WMo3C4 (Pmm2, no. 25) (+1.6% (001) biaxial strain) was studied in PBE, where its atomic volume equals 10.7 A^3/atom. Within PBE, B2AlP2N (P3m1) is found to have an atomic volume of 11.9 A^3/atom. Be5Sc (P6/mmm, no. 191) was studied in vdW-DF-cx, where its atomic volume equals 10.4 A^3/atom. ZrSe (P63/mmc) was studied in revPBE, where its atomic volume equals 20.3 A^3/atom. Within PBE+U, Gd2Ag3Cd8 (I-42m) is found to have an atomic volume of 23.3 A^3/atom. YLuSi2O7 (C2) (-1.5% biaxial strain in the (001) plane) was studied in MACE-MPA-0+D3(BJ) (machine-learned potential), where its atomic volume equals 12.7 A^3/atom. Ca2TiSnO6 (Amm2) was studied in PBE, where its atomic volume equals 13.0 A^3/atom. Within LDA, TlGaSeTe (P42/mcm) is found to have an atomic volume of 26.9 A^3/atom. Within PBE, Cu3AuBr4 (I4/mmm, no. 139) is found to have an atomic volume of 21.4 A^3/atom. 3C-SiC (F-43m, no. 216) (+2.4% axial strain in the [001] direction) was studied in PBEsol, where its atomic volume equals 10.5 A^3/atom. When unstrained SiC (F-43m) is measured, the volume is 10.35 Å³/atom (diffraction). Within WC, GaAl3N4 (P-43m, no. 215) (+2% (001) biaxial strain) is found to have an atomic volume of 10.9 A^3/atom. TaNbN2 (P3m1, no. 156) (+2% axial strain in the [11-20] direction) was studied in PET-MAD-S 1.6 (machine-learned potential), where its atomic volume equals 10.8 A^3/atom. Within RPBE, HfGeSi2O8 (Immm) is found to have an atomic volume of 9.9 A^3/atom. Within PBEsol, wurtzite ZnO (P63mc) is found to have an atomic volume of 11.8 A^3/atom. Measurements on it find a volume of 11.90 Å³/atom (293 K, diffraction). TiMo3N4 (P-6m2) was studied in PET-MAD-S 1.6 (machine-learned potential), where its atomic volume equals 9.9 A^3/atom. Within PBE, NbVW2 (P2/m, no. 10) (P2/m atomic arrangement with 75% mixed pairs) is found to have an atomic volume of 15.9 A^3/atom.